PET-MAD-S 1.6 (machine-learned potential) run on Ag4Br3Cl (space group P-43m) finished: volume = 29.6 Å3/atom
DFT-PBEsol run on LaPt5 (space group P6/mmm) finished: volume = 18.3 Å3/atom [measured: volume 18.42 Å³/atom (diffraction)]